We ran r2SCAN on Mn₅WB₄ (No. 92) and found that its density is 8.81 g/cm³, its energy above competing phases is 55 meV/atom, its cohesive energy is 5.22 eV/atom and its states at Fermi level is 0.38 per eV per atom.
When CoFe₂P (No. 82) is calculated with r2SCAN, the formation energy is -0.27 eV/atom.
When Ir₄Mg₄BP (No. 5) (no spin) is calculated with r2SCAN, the density is 9.41 g/cm³, the cohesive energy is 5.06 eV/atom and the states at Fermi level is 0.181 per eV per atom.
When NiKO₂ (No. 46) is calculated with r2SCAN+U, the magnetic moment is 0.00 μB/atom.
We ran PBE on WTaB₂ (No. 59) and found that its density is 14.71 g/cm³, its cohesive energy is 7.85 eV/atom and its states at Fermi level is 0.33 per eV per atom.
We ran r2SCAN on Pb₂Ni₃La₂ (No. 166) and found that its magnetic moment is 0.00 μB/atom.
We ran r2SCAN on PbHf₅ (No. 189) and found that its magnetic moment is 0.00 μB/atom.
We ran r2SCAN+rVV10 on Mo₂NbTe₅I (No. 160) and found that its volume is 26.4 Å³/atom.
When AgMnBaSb₂ (No. 119) is calculated with PBE, the formation energy is -0.40 eV/atom.
We ran r2SCAN+rVV10 on bismuth oxide (No. 36) and found that its volume is 17.9 Å³/atom. Experimentally, Bi2O3 (P-421c) has a volume of 16.88 Å³/atom (diffraction).
We ran DD-RSH-CAM on LiBF4 (I41/amd) and found that its calculated band gap is 16.67 eV.
When LaRuSn (P4/nmm) is calculated with r2SCAN, the volume is 25.3 Å³/atom.
When ScVSi (P4/nmm) is calculated with PBE, the largest atomic moment is 0.16 μB, the magnetisation is 0.10 T, the size of the spin polarisation at Fermi level is 8 % and the lead of parallel spins over the best other order is 11.6 meV per magnetic atom.
When Ag₃Y (No. 139) is calculated with r2SCAN, the formation energy is -0.21 eV/atom.
When MnCu₂GeTe₄ (No. 82) is calculated with r2SCAN, the volume is 27.9 Å³/atom.
We ran r2SCAN on AgPtO3 (Fd-3m) and found that its largest atomic moment is 0.20 μB, its magnetisation is 0.18 T, its size of the spin polarisation at Fermi level is 96 % and its lead of parallel spins over the best other order is 12 meV per magnetic atom.
We ran r2SCAN on C15 Fe₂Np (No. 227) and found that its largest atomic moment is 3.91 μB, its magnetisation is 0.02 T and its size of the spin polarisation at Fermi level is 84 %. Measurements on Fe2Np (Fd-3m) find an ordered moment of 1.35 μB (polycrystal, for Fe, neutron diffraction) and a saturation moment per atom of 0.867 μB (cubic Laves phase (MgCu2 type), magnetization).
We ran RPBE against the same mixture on Th5Si3N (P63/mcm) (compare: mixture) and found that its energy in RPBE above the mixture of its competing phases is 36 meV per atom.
We ran a learned potential, on a structure that the potential relaxed and DFT didn't on ZnLi₇Rb₃O₆ (No. 8) and found that its volume by a learned potential, on a structure that it relaxed and DFT didn't is 12.37 Å³ per atom, its formation energy by a learned potential, on a structure that it relaxed and DFT didn't is -1.796 eV per atom and its energy above rivals by a learned potential, on a structure that it relaxed and DFT didn't is 46 meV per atom.
When MnNiPd (I4mm) is calculated with r2SCAN, the volume is 13.1 Å³/atom.
We ran PBE on Mg₃Y (No. 166) and found that its bulk modulus is 40 GPa.
When Y₃Lu₂P₄ (No. 166) is calculated with r2SCAN+rVV10, the density is 5.80 g/cm³, the cohesive energy is 5.66 eV/atom and the states at Fermi level is 0.352 per eV per atom.
When iron(III) tantalate (No. 109) is calculated with r2SCAN+U with spin-orbit coupling, the canting angle is 0.00 ° and the weak moment per magnetic atom is 0.000 μB.
When SnRu₂Ge₂ (No. 116) is calculated with r2SCAN, the magnetic moment is 0.00 μB/atom.
When ReWC (No. 194) is calculated with r2SCAN, the shear modulus is 172 GPa and the Young's modulus is 446 GPa.
We ran HSE06 on Hf₂Sr₃O₇ (No. 36) and found that its formation energy is -3.34 eV/atom.
When WZnN₂ (No. 186) is calculated with r2SCAN, the volume is 10.5 Å³/atom.
We ran vdW-DF-cx on cesium germanium bromide (No. 160) and found that its volume is 65.0 Å³/atom.
When BeSrSiO₄ (No. 173) is calculated with r2SCAN, the formation energy is -3.19 eV/atom.
When Ga₄CdSb₄S (No. 160) is calculated with r2SCAN+rVV10, the shear modulus is 31 GPa and the Young's modulus is 78 GPa.
When Na₄GeSe₄ (No. 114) is calculated with PBE, the formation energy is -0.90 eV/atom.
When GaRh₄Mn₂Ge (No. 129) is calculated with r2SCAN, the volume is 13.7 Å³/atom.